First-principles data

PBEsol predicts that B20 CoSi (P2₁3) has a volume of 10.6 Å³/atom. rev-vdW-DF2 predicts that Nd3Ni13B2 (P6/mmm) has a lattice constant a of 4.999 Å and a lattice constant c of 10.886 Å. When it is measured, a = 5.005, c = 10.904 Å (diffraction). PBE+U gives spinel CdCr₂Se₄ (Fd3̄m) a longitudinal speed of sound of 4.15 km/s, a transverse speed of sound of 2.11 km/s and a Debye temperature of 245 K. In the lab, CdCr2Se4 (Fd-3m) shows a Debye temperature of 237 K (polycrystal, calorimetric, low-temperature heat capacity). G0W0 from r2SCAN predicts that K3Ta2AsSe11 (Cc) (on the r2SCAN+rVV10 structure) has a calculated least direct gap of 2.38 eV. vdW-DF3-opt2 predicts that Mg7Si4O14(OH)2 (C2) has a calculated band gap of 4.46 eV. LAK gives alpha-Sr₃(PO₄)₂ (R3̄m) a volume of 13.0 Å³/atom. Experimentally, it has a volume of 12.76 Å³/atom (300 K, diffraction). r2SCAN0 predicts that EuCd2P2 (P-3m1) has a magnetic moment of 1.40 μB/atom. Experimentally, it has a saturation moment per atom of 1.38 μB (trigonal CaAl2Si2-type, 1.8 K, magnetometry). PBE0 predicts that NaCaB₅O₆(OH)₆·5H₂O (P1̄) has a calculated band gap of 7.72 eV. revTPSS gives cubic CeO₂ an isotropic shear modulus of 78.0 GPa, an isotropic Young's modulus of 205 GPa, an isotropic Poisson's ratio of 0.315, an elastic constant C11 of 347 GPa, an elastic constant C12 of 104 GPa and an elastic constant C13 of 104 GPa. As measured, it has a shear modulus of 82.7 GPa (cubic fluorite, ceramic, ultrasonic shear sound speed and XRD density), a Young's modulus of 249 GPa (fluorite, polycrystal, 298 K), a Poisson's ratio of 0.3 (fluorite), a C11 of 403 GPa (fluorite, single crystal, 298 K) and a C12 of 105 GPa (fluorite, single crystal, 298 K). r²SCAN predicts that KTaO3 (Pm-3m) has a longitudinal speed of sound of 7.46 km/s, a transverse speed of sound of 4.40 km/s and a Debye temperature of 617 K. As measured, KTaO3 (Pm-3m) has a Debye temperature of 594 K (cubic perovskite, from elastic constants, low-temperature limit). PBE+D3 predicts that CaV₂O₆ (C2/m) has a formation energy of -2.60 eV/atom. When it is measured, the formation enthalpy is -2329.3 kJ/mol (single crystal, 298 K). RPBE predicts that Mo (Im-3m) has a bulk modulus of 251 GPa. Measurements on Mo (Im-3m) find a bulk modulus of 261.2 GPa (bcc, polycrystal, 293 K). vdW-DF3-opt2 predicts that CsNO3 (P31) has a formation energy of -1.16 eV/atom. Experiment gives it a formation enthalpy of -121.14 kcal/mol (298 K). HSE06 gives kyawthuite (BiSbO₄) (remark: the highest of several in any direction) a LO phonon at Γ of 773 cm⁻¹. revPBE+D3 gives Fe₂(SeO₃)₃ (P6₃/m) (remark: D3 may have made this false) a formation energy of -0.88 eV/atom. In the lab, Fe2(SeO3)3 (phase not stated) shows a formation enthalpy of -1706.2 kJ/mol (298 K). revPBE+D3 predicts that spinel MnV₂O₄ (remark: D3 may have made this false) has a magnetic moment of 0.14 μB/atom. Measurements on it find a saturation moment per atom of 0.293 μB (spinel, 4 K). PBEsol, harmonic, on the crystal relaxed again in that predicts that zinc-blende GaP (remark: without LO-TO splitting) has a highest zone-center phonon of 357 cm-1. Experiment gives it a highest zone-centre phonon of 364.2 cm⁻¹ (far-infrared ellipsometry). r2SCAN0 gives C-type Sc₂O₃ (using the r²SCAN-relaxed structure) a calculated least direct gap of 6.84 eV. When Sc2O3 (Ia-3) is measured, the band gap is 5.9 eV (single crystal). RPBE gives ZnAl2O4 spinel (Fd-3m) a lattice constant a of 8.243 Å. When ZnAl2O4 (Fd-3m) is measured, a = 8.085 Å (gahnite, spinel, 299 K, X-ray diffraction). LDA gives ilmenite NiTiO₃ (R3̄) a static dielectric constant of 29.3. In experiments on it, the static permittivity is 18 (ceramic). AM05 predicts that Fe2P-type Pt₂Ge has a formation energy of -0.38 eV/atom. B3LYP gives Ba3P3O10Cl (Pca21) (on the r2SCAN structure) a calculated band gap of 7.35 eV. PBE+D3 gives tellurobismuthite (Bi₂Te₃) a lattice constant a of 4.383 Å and a lattice constant c of 30.388 Å. In experiments on it, a = 4.35 Å. HSEsol predicts that α′-NaV₂O₅ has a formation energy of -2.49 eV/atom. AFQMC gives rock-salt KBr (Fm-3m) (on the r2SCAN+rVV10 structure) (remark: in a supercell of 8 atoms, carried to the infinite crystal by the RPA) a volume of 34.8 Å³/atom. Experiment gives it a volume of 35.94 Å³/atom (diffraction). PBE+D3 gives demicheleite-(Br) (BiSBr) a volume of 26.8 Å³/atom. When it is measured, the volume is 26.00 Å³/atom (diffraction). r²SCAN predicts that Li₂B₄O₇ (I4₁cd) (remark: of the electrons alone, at long wavelengths) has a refractive index of 1.59 and a birefringence of 0.0520. When it is measured, the refractive index is 1.613 (single crystal, at 546.07 nm, in the basal plane, 298 K) and the size of the birefringence is 0.055 (at 1014 nm). r2SCANh gives double perovskite Cs₂NaBiCl₆ (geometry from r2SCAN plus rVV10 nonlocal correlation) a calculated band gap of 4.79 eV. In experiments on Cs2NaBiCl6 (Fm-3m), the optical gap is 3.42 eV (UV-vis absorption). revTPSS predicts that Ru2MnGe (Fm-3m) has a spin moment of Mn of 3.00 μB. In the lab, Ru2MnGe (Fm-3m) shows an ordered moment of 3.8 μB (for Mn, neutron diffraction). PBE0 predicts that CaTaO2N (Pmc21) (on the r2SCAN structure) has a calculated band gap of 3.39 eV. When CaTaO2N (orthorhombic perovskite, Pnma) is measured, the band gap is 2.4 eV (powder, diffuse reflectance). HSE06+D3 predicts that LiV3O8 (P21/m) has a highest phonon at Γ with LO-TO splitting of 1126 cm⁻¹. PBE gives CdSiO₃ (P2₁/c) a calculated band gap of 2.59 eV. As measured, CdSiO3 (P21/c) has a band gap of 5.1 eV (powder, 10 K, synchrotron UV-VUV luminescence excitation edge).